Calculated properties

At the HSE06@PBE level, MoSeTe (C2/m) shows a calculated band gap of 1.12 eV.
According to DFT-LDA, AlScYN3(11-20) (P3m1) (d_slab = 4.7 Å) has a calculated band gap of 0.58 eV.
According to r2SCAN meta-GGA, ZrHf2GeO8 (Pmm2) has a calculated band gap of 4.43 eV.
According to DFT (PBE), the (10-10) surface of wurtzite InN (P63mc) (9.3 Å film) has a calculated band gap of 0.36 eV. In the lab, bulk InN (P63mc) shows a band gap of 0.7 eV (photoluminescence).
At the DFT (PBE) level, Cu2Cd(110) (I4/mmm) (d_slab = 4.4 Å) shows a calculated band gap of 0.00 eV.
According to TPSS, In2GaAlN4 (P3m1) has a calculated band gap of 0.46 eV.
According to DFT (PBEsol), Zn3S2Se(11-20) (P3m1) (d_slab = 3.9 Å) has a calculated band gap of 2.71 eV.
At the HSE06@PBE level, 4H-SiC(10-10) (10.7 Å thick hydrogen-passivated film) shows a calculated band gap of 3.57 eV. When bulk SiC (4H, P63mc) is measured, the band gap is 3.2 eV (300 K).
According to r2SCAN meta-GGA, B3 AlP(110) (d_slab = 3.9 Å) has a calculated band gap of 2.66 eV. In the lab, bulk AlP (F-43m) shows a band gap of 2.43 eV.
At the DFT-LDA level, R-Nb2O5(100) (d_slab = 6.4 Å) shows a calculated band gap of 1.96 eV. In the lab, bulk Nb2O5 (phase not stated) shows a band gap of 3.41 eV.
At the r2SCAN meta-GGA level, ordered Si0.5Ge0.5(100) (Ama2) (9.8 Å thick hydrogen-passivated film) shows a calculated band gap of 1.22 eV. In the lab, Si0.5Ge0.5 (alloy, amorphous) shows an optical gap of 1.43 eV (film, hydrogenated a-Si,Ge:H, about 50 at.% Ge, magnetron sputtered, Tauc plot).
According to HSE06 hybrid DFT, TcAgO4(001) (I41/a) (d_slab = 11.1 Å) has a calculated band gap of 2.16 eV.